Calculated properties

Within r²SCAN+U, PbSb2O6-type MnSb₂O₆ is found to have a theoretical density of 5.96 g/cc and an energy above the convex hull of competing phases of 27 meV per atom.
Experiment gives LaAuSb2 (P4/nmm) a volume of 25.66 Å³/atom (diffraction). Within r²SCAN, tetragonal LaAuSb₂ [P4/nmm, No. 129] is found to have a volume of 26.5 A^3/atom.